First-principles data

According to r2SCAN, tungsten hemiboride (W2B) [P42/mnm, No. 136] has an average volume per atom of 13 Å³ per atom. As measured, W2B (I4/mcm) has a volume of 12.26 Å³/atom (diffraction).
According to r2SCAN+rVV10, V2WO8 (vanadium tungsten oxide) [Cm, No. 8] has a shear modulus G of 55 GPa and a Young's modulus of elasticity of 142 GPa.
According to r2SCAN, the (0001) surface of Mg3N2 [P63/mmc] (remark: may be polar) has a surface energy σ of 1.7 J m-2.
At the r2SCAN level, the (101) surface of Be2AsN3 [Imm2] (remark: may be polar) shows a surface energy σ of 2.2 J m-2.
At the r2SCAN level, BeSiS3 [P42/mnm] (temperature: 300) shows a lattice contribution to the thermal conductivity at 300 K (directional average, single isotope per element, r2SCAN + BTE) of 18.65 W/mK, a four-phonon scattering rate of heat-carrying phonons normalized to their total rate at 300 K (Boltzmann equation, r2SCAN functional) of 6.1 % and a Λ_50 at 300 K (phonon BTE, r2SCAN) of 70.6 nm.
At the r2SCAN level, arsenious sulfide (As2S3) [Pmn21, No. 31] shows an electronic part of the relative permittivity at the r²SCAN level of 5.93. Experimentally, As2S3 (P21/c) has an electronic permittivity of 7.5.
According to r2SCAN, KP3 (potassium phosphide) [P1, No. 1] (spin polarization neglected) has an average volume per atom of 29 Å³ per atom.
According to r2SCAN, intermetallic Ta8MoGa2Sn(11-20) surface [P-3m1, No. 164] has a work function φ of 4.5 eV.
At the r2SCAN level, Sc4MgRu5 [P4/mmm] (remark: the magnetic order is undecided) shows a max. atomic moment of 0.27 μ_B, a saturation magnetic polarisation J_s of 0.05 T, an abs(P(E_F)) of 22 % and a ferromagnetic stabilization energy relative to the lowest competing magnetic order of 0.0 meV per magnetic atom.
At the HSE06+D3 level, r-BS [R-3m] shows an average volume per atom of 13 Å³ per atom.
According to phonons alone in PBEsol, with the spins held in order, at 300 K, intermetallic Fe7Ni5 [Cmmm, No. 65] has an electronic mean free path ℓ (300 K, phonon scattering only) of 45.8 nm and a phonon-limited electrical resistivity at 300 K of 4.16 μΩ-cm.
At the HSE06 level, MgSnVO3F3 [Pmn21, No. 31] shows a computed band-gap energy of 2.7 eV.
According to r2SCAN, RbB2PO6 [Pna21, No. 33] (spin polarization neglected) has a calculated density of 2.92 g/cm³ and a cohesive energy (E_coh) of 5.88 eV per atom.
At the PBEsol, with HSE06's band energies level, TlDySe2 [R-3m] shows a momentum relaxation time τ_m of electrons of 10 fs, a μ_e (best axis, full e–ph matrix elements) of 22 cm²/Vs, a magnitude of the thermoelectric power α for electron doping of 10¹⁸ cm⁻³ within that model of 570 uV/K, an n-type density-of-states effective mass from HSE06 bands of 2.74 m_e, a μ_n in the basal plane of a hexagonal, trigonal or tetragonal structure of 22 cm²/Vs and a μ(m*_DOS/m_0)^(3/2) for electrons of 99 cm²/Vs.
At the r2SCAN level, intermetallic ScZrTc3Ru [P63mc, No. 186] (spin-orbit: if heavy) shows an electron-phonon-coupling-weighted log-average phonon energy of 17.2 meV, a London magnetic penetration depth of the defect-free crystal (r2SCAN plus any SOC correction) of 61 nm, a r2SCAN superconducting coherence length in the clean limit, including any spin-orbit correction of 107 nm, a relative width of the superconducting gap distribution on the Fermi surface in r2SCAN, with any spin-orbit coupling correction of 44 % and a r2SCAN λ⟨ω²⟩ with spin-orbit correction where applied of 233 meV².
At the r2SCAN+DMFT at 600 K with a fixed double counting level, intermetallic MnNi2Al3 [Cmmm, No. 65] shows a relative change in resistivity for a tenfold reduction in the assumed scattering rate of 67 %.